Simulation summary

With hybrid DFT (HSE06), we obtain for RbSCl₃ [P-1, No. 2] a computed minimum direct band gap of 3.49 eV and a computed E_g^SOC of 3.40 eV.

With hybrid DFT (HSE06), we obtain for CuYBaSe₃ [Cmcm, No. 63] a computed minimum direct band gap of 2.08 eV and a computed E_g^SOC of 1.72 eV.

Calculations on VSr₂BaF₈ [P2/m, No. 10] with hybrid DFT (HSE06) yield a computed minimum direct band gap of 3.53 eV.

Calculations on Bi₂TbTl₃S₆ [C2/m, No. 12] with hybrid DFT (HSE06) (remark: 4f levels left out) yield a computed minimum direct band gap of 1.96 eV.

With hybrid DFT (HSE06), we obtain for Eu2GeI6 [P-31m] a computed minimum direct band gap of 3.09 eV and a computed E_g^SOC of 2.73 eV.

Calculations on Ba2TeS [P63/mmc] with hybrid DFT (HSE06) yield a computed minimum direct band gap of 2.70 eV, a computed E_g^SOC of 2.05 eV and a computed direct gap E_g,dir with spin-orbit coupling included of 2.60 eV.

With hybrid DFT (HSE06), we obtain for In₂Li₂Te₃S [C2, No. 5] a computed minimum direct band gap of 2.28 eV, a computed E_g^SOC of 2.11 eV and a computed direct gap E_g,dir with spin-orbit coupling included of 2.11 eV.

Calculations on MgMn5Ti(PO4)6 [P1] with hybrid DFT (HSE06) yield a computed minimum direct band gap of 2.58 eV.

With hybrid DFT (HSE06), we obtain for AgCrIrO6 [P-31c] a computed minimum direct band gap of 0.23 eV.

Calculations on Cs3Mg2Br7 [I4/mmm] with hybrid DFT (HSE06) yield a computed minimum direct band gap of 4.72 eV and a computed E_g^SOC of 4.38 eV.

Calculations on InBi₂O₄Br [P4/mmm, No. 123] with DFT (r2SCAN) yield a computed minimum direct band gap of 2.52 eV and a computed E_g^SOC of 1.75 eV.

With hybrid DFT (HSE06), we obtain for InZnKP₂ [C2/m, No. 12] a computed minimum direct band gap of 1.65 eV and a computed E_g^SOC of 1.63 eV.

Calculations on ErTl₂Br₅ [C2/c, No. 15] with hybrid DFT (HSE06) (remark: 4f levels left out) yield a computed minimum direct band gap of 4.13 eV, a computed E_g^SOC of 3.89 eV and a computed direct gap E_g,dir with spin-orbit coupling included of 3.92 eV.

With DFT (r2SCAN), we obtain for Ag₃MnI₆O₁₈ [P-1, No. 2] a computed minimum direct band gap of 1.19 eV and a computed E_g^SOC of 1.13 eV.

With hybrid DFT (HSE06), we obtain for stibivanite-2M (VSb₂O₅) a computed minimum direct band gap of 3.64 eV and a computed E_g^SOC of 3.54 eV.

With hybrid DFT (HSE06), we obtain for SrMg2I6 [C2/m] a computed minimum direct band gap of 4.32 eV, a computed E_g^SOC of 3.97 eV and a computed direct gap E_g,dir with spin-orbit coupling included of 3.97 eV.

With hybrid DFT (HSE06), we obtain for SiP [R3m] a computed minimum direct band gap of 2.68 eV and a computed E_g^SOC of 0.88 eV. In the lab, SiP (Cmc21) shows a band gap of 1.71 eV.

With hybrid DFT (HSE06), we obtain for RuBaCl₆ [C2/c, No. 15] a computed minimum direct band gap of 1.95 eV.

Calculations on PuPbBr₆ [C2/m, No. 12] with hybrid DFT (HSE06) yield a computed minimum direct band gap of 1.56 eV.

Calculations on C18H16N2 [P-1] with hybrid DFT (HSE06) yield a computed minimum direct band gap of 3.09 eV and a computed E_g^SOC of 2.88 eV.

Calculations on InSe3 [P1] with GW (G0W0 from r2SCAN) yield a computed minimum direct band gap of 1.74 eV, a renormalisation factor Z at the valence-band maximum of 0.74, a spectral weight of the quasiparticle peak at the CBM of 0.77, a computed E_g^SOC of 1.60 eV and a computed direct gap E_g,dir with spin-orbit coupling included of 1.68 eV.

Calculations on C₁₂H₁₁NO₃S₂ [P-1, No. 2] with hybrid DFT (HSE06) yield a computed minimum direct band gap of 1.82 eV and a computed E_g^SOC of 1.78 eV.

With GW (G0W0 from r2SCAN), we obtain for TeS [P1, No. 1] a computed minimum direct band gap of 1.80 eV, a renormalisation factor Z at the valence-band maximum of 0.74, a spectral weight of the quasiparticle peak at the CBM of 0.76, a computed E_g^SOC of 1.37 eV and a computed direct gap E_g,dir with spin-orbit coupling included of 1.72 eV.

With hybrid DFT (HSE06), we obtain for PuSr₂K₃O₆ [C2/m, No. 12] a computed minimum direct band gap of 3.18 eV.

Calculations on Bi2InO4Cl [P4/mmm] with hybrid DFT (HSE06) yield a computed minimum direct band gap of 3.06 eV, a computed E_g^SOC of 2.35 eV and a computed direct gap E_g,dir with spin-orbit coupling included of 2.85 eV.

With hybrid DFT (HSE06), we obtain for InAgAs₂O₇ [C2/c, No. 15] a computed minimum direct band gap of 2.97 eV and a computed E_g^SOC of 2.78 eV.

With hybrid DFT (HSE06), we obtain for AmNa₅O₄ [Immm, No. 71] a computed minimum direct band gap of 1.37 eV.

With GW (G0W0 from r2SCAN), we obtain for Mg4ZnSe5 [R3m] a computed minimum direct band gap of 3.64 eV, a renormalisation factor Z at the valence-band maximum of 0.78, a spectral weight of the quasiparticle peak at the CBM of 0.81, a computed E_g^SOC of 3.52 eV and a computed direct gap E_g,dir with spin-orbit coupling included of 3.52 eV.

With DFT (r2SCAN), we obtain for Cs₃TlSe₂O₈ [P-3m1, No. 164] a computed minimum direct band gap of 4.40 eV and a computed E_g^SOC of 3.93 eV.

Calculations on C₅H₅CdCl₃N₄ [P2₁/c, No. 14] with hybrid DFT (HSE06) yield a computed minimum direct band gap of 4.31 eV and a computed E_g^SOC of 4.31 eV.

With hybrid DFT (HSE06), we obtain for C8H22I4N2Pb [P21/c] a computed minimum direct band gap of 2.83 eV, a computed E_g^SOC of 2.04 eV and a computed direct gap E_g,dir with spin-orbit coupling included of 2.04 eV.

With hybrid DFT (HSE06), we obtain for C₈H₁₅ClFNO₄ [P-1, No. 2] a computed minimum direct band gap of 6.27 eV and a computed E_g^SOC of 6.24 eV.